First-principles data

Task: estimate the PBE+U result for Li2GeVO4 (Pmn21).
Answer: largest local spin magnetic moment μ_spin 2.700 μB

Task: estimate the DFT (PBE) result for ordered Mg₀.₆₂₅Zn₀.₃₇₅S (R3m) (at 10 GPa).
Answer: hole conductivity effective mass (directional harmonic mean) 0.862 m0

Task: estimate the r2SCAN+rVV10 result for AuAlTe2 (P-3m1).
Answer: calculated electronic band gap 0.0 eV

Q: What does DFT (PBE) give for V6GeSi (Pm-3) (+1% uniaxial strain along [001], other dimensions held)?
A: The mean density of states in a window of roughly ±0.2 eV centred on EF is 1.417 states/eV per atom, the elastic strain energy is 0.905 meV atom⁻¹ and the uniaxial stress (tension positive) is 2.663 GPa.

Task: estimate the DFT (PBEsol) result for HfTaC₂ (P4/mmm).
Answer: lowest Γ-point phonon frequency excluding acoustic modes (imaginary reported as negative) 162.5 cm⁻¹

Q: What does rigid-ion Morse (force field) give for ZrO₂ (zirconium oxide) (P4₂/nmc) ([100] axis strained uniaxially by +1%) (remark: doubtful: this method may have relaxed the cell to another structure than the given one)?
A: The elastic strain energy is 1.154 meV atom⁻¹ and the uniaxial stress (tension positive) is 3.321 GPa.

Q: What does DFT (PBE) give for ordered Mg₀.₈Zn₀.₂O (I4/mmm)?
A: The V/N is 10 Å^3/atom.

Task: estimate the DFT (PBEsol) result for B2 MnPd.
Answer: V/N 14 Å^3/atom
As measured, MnPd (Pm-3m) has a volume of 15.63 Å³/atom (diffraction).

Task: estimate the optB86b-vdW result for a sheet of ZrSn2S6.
Answer: CBM depth below vacuum 5.8 eV

Task: estimate the AM05 result for CuAlSn₂O₆ (R3) (remark: doubtful: it includes the strain energy of another functional's geometry).
Answer: enthalpy of formation -1.6 eV/atom

Q: What does DFT (PBE) give for TaWN2 (P3m1) (on the lattice of TaNbN2)?
A: The mean density of states in a window of roughly ±0.2 eV centred on EF is 0.621 states/eV per atom.

Task: estimate the PET-MAD-S 1.6 (machine-learned potential) result for Zn₃PAs (Cmme).
Answer: VRH shear modulus G 34.57 GPa and VRH-averaged elastic modulus E 89.58 GPa